First-principles data

[DFT-PBE] CdMg5O6 [C2/m]: ΔH_f = -2.4 eV atom⁻¹
[PBE0@PBE] Ga3TeSeS, freestanding sheet, +0.75% biaxial strain in its plane: ionisation energy = 6.4 eV
[HSE03] ZrSSe, freestanding sheet, on the lattice of SnSSe: calculated band-gap energy = 1.4 eV
[PBE+D3(BJ)] hexagonal close-packed Sn: cell volume per atom = 27 Å^3/atom; vs experiment: Sn (I41/amd): volume = 27.05 Å³/atom (diffraction)
[optB88-vdW] In4As3Sb [P3m1]: ΔH_f = -0.2 eV atom⁻¹
[PBEsol+U] CuAuRb2O4 [Amm2]: CBM effective mass = 1.53 m₀
[DFT-HSE06] Li3Ag5O4 [C2/m]: calculated lowest direct bandgap = 1.937 eV
[PBE+U] CoMnLi14O9 [P3]: maximum spin magnetic moment on a single atom = 4.450 Bohr magnetons
[DFT (LDA)] NiHI [P6_3/mmc], on the lattice of VHI (remark: doubtful): DOS within ~0.2 eV of E_F = 0.649 states/eV per atom
[DFT-PBEsol] TaN [I4_1md]: VRH shear modulus G = 270.2 GPa, Young's modulus (Voigt–Reuss–Hill average) = 649.5 GPa, elastic constant C11 = 778.5 GPa, elastic constant C12 = 174.3 GPa, elastic constant C13 = 164.7 GPa; vs experiment: TaN (hexagonal): Young's modulus = 590 GPa
[DFT-PBE] paraelectric TaLiO3 (remark: without LO-TO splitting): highest optical phonon frequency at Γ = 884 1/cm
[DFT-PBE] hcp Pt, +1.5% biaxial strain in the (0001) plane: DOS within ~0.2 eV of E_F = 2.217 states/eV per atom, mean Fermi speed = 3.160 10⁵ m/s, average in-plane normal stress (+ tensile, − compressive) = 4.762 GPa